Calculated properties

With GW (G0W0 from PBE), we obtain for ordered GaSe₀.₇₅S₀.₂₅ (space group P3m1, #156) a calculated smallest direct gap of 1.927 eV. With HSE06@PBE, we obtain for In₅GaSe₅S (space group P3m1, #156) (-1.5% [11̄00] uniaxial strain) a calculated smallest direct gap of 0.941 eV. With HSE06, we obtain for lanthanum tantalate (space group P4̄m2, #115) a calculated smallest direct gap of 4.127 eV. Calculations on an atomically thin sheet of BiSbGa₂Te₆ (in-plane strain: +1.5%, biaxial) with HSE06@PBE yield a calculated smallest direct gap of 1.103 eV. With HSE06@PBE, we obtain for AgTaO3 (space group R-3c) (+4.5% uniaxial strain along [1-100]) a calculated smallest direct gap of 3.772 eV. Calculations on ZrPtS₄ (space group P2/m, #10) (+0.75% biaxial strain parallel to (100)) with vdW-DF2 yield a calculated smallest direct gap of 0.961 eV. Calculations on Cs₂PtC₂ (space group P3̄m1, #164) with HSE06 yield a calculated smallest direct gap of 1.988 eV. With vdW-DF-cx, we obtain for ordered MoSe₀.₂₅S₁.₇₅ (space group Cm, #8) a calculated smallest direct gap of 1.386 eV. Calculations on HfSnSi₂O₈ (space group I4̄m2, #119) with MS2 yield a calculated smallest direct gap of 3.462 eV. With GW (G0W0 from PBE), we obtain for Mg₂PI (space group P3m1, #156) (in the Mg₂PBr lattice) a calculated smallest direct gap of 3.784 eV. With HSE06@PBE, we obtain for BaAl2HfO6 (space group R32) (at 6 GPa) a calculated smallest direct gap of 5.075 eV. Calculations on CdPb₃O₄ (space group P4mm, #99) with r2SCAN+rVV10 yield a calculated smallest direct gap of 1.923 eV. Calculations on MgLu₂O₄ (space group I4/mmm, #139) with PBEsol yield a calculated smallest direct gap of 3.565 eV. With RPBE, we obtain for AuAlAsI (space group R3m, #160) (under biaxial strain of +1.6% in the (0001) plane, other dimensions fixed) a calculated smallest direct gap of 0.989 eV. With GW (G0W0 from PBE), we obtain for cubic perovskite calcium hafnate (space group Pm3̄m, #221) a calculated smallest direct gap of 5.545 eV. When RuS2 (Pa-3) is measured, the smallest direct gap is 1.85 eV. With GW (G0W0 from PBE), we obtain for ruthenium disulphide (space group Pnnm, #58) a calculated smallest direct gap of 1.562 eV. Measurements on unstrained Sb2SeTe2 (alloy, R-3m) find a band gap of 0.24 eV (300 K, infrared transmission). With HSE06, we obtain for Sb₂SeTe₂ (space group R3m, #160) (under uniaxial strain of +1% in the [11̄00] direction, other dimensions fixed) a calculated smallest direct gap of 0.317 eV. As measured, MgSnN2 (alloy, Fm-3m) has a band gap of 2.3 eV. Calculations on magnesium tin nitride (space group P3m1, #156) with HSE06 yield a calculated smallest direct gap of 0.735 eV. Calculations on Ge2As2Te5 (space group P-3m1) (at 2 GPa) with LDA (remark: doubtful: the gap is so narrow that the bands may be crossed or inverted) yield a calculated smallest direct gap of 0.029 eV. As measured, YTaO4 (C2/c) has a band gap of 5.0 eV (transmittance). With HSE06@PBE, we obtain for yttrium tantalate (space group P4̄m2, #115) a calculated smallest direct gap of 4.704 eV. With LDA, we obtain for an atomically thin sheet of indium(I) iodide (uniaxial strain εyy = -0.5%, y in-plane and ⊥ shortest lattice vector) a calculated smallest direct gap of 1.809 eV. With PBEsol, we obtain for NaAuO (space group Cmme, #67) (in the InAuO lattice) a calculated smallest direct gap of 1.712 eV. Calculations on InAlO₃ (space group R32, #155) with GW (G0W0 from PBE) yield a calculated smallest direct gap of 4.591 eV. Calculations on SrCa2F6 (space group I4/mmm) (+1.5% uniaxial strain along [100]) with HSE06@PBE yield a calculated smallest direct gap of 9.365 eV. In experiments on unstrained GaSe (R3m), the band gap is 2.0 eV. Calculations on 3R-gallium(II) selenide (+1.6% biaxial strain parallel to (0001)) with r2SCAN+D3(BJ) yield a calculated smallest direct gap of 0.839 eV. With rev-vdW-DF2, we obtain for AlBN₂ (space group C2/m, #12) (at 1.5 GPa) a calculated smallest direct gap of 3.087 eV. With HSE06, we obtain for LiPtO6Cl (space group P312) a calculated smallest direct gap of 2.860 eV. In experiments on Ba2In2O5 (Ima2), the optical gap is 2.94 eV (at an unstated temperature, by diffuse reflectance spectroscopy, on a polycrystal). With HSE06@PBE, we obtain for orthorhombic barium indate (+1% [100] uniaxial strain) a calculated smallest direct gap of 2.238 eV. With PBE+U, we obtain for TiGeO₄ (space group Cmmm, #65) (+2% biaxial strain parallel to (100)) a calculated smallest direct gap of 1.088 eV. With r2SCAN, we obtain for Ge3N4 (space group P31c) (+2% biaxial strain in the (0001) plane, other dimensions held) a calculated smallest direct gap of 2.207 eV. Calculations on ordered W₀.₅Mo₀.₅O₃ (space group Pm, #6) (under +0.75% shear between [100] and [010]) with rev-vdW-DF2 yield a calculated smallest direct gap of 2.301 eV. With PBE, we obtain for BaAg₂S₂ (space group P3̄m1, #164) (+1.5% biaxial strain parallel to (101̄0)) a calculated smallest direct gap of 0.887 eV.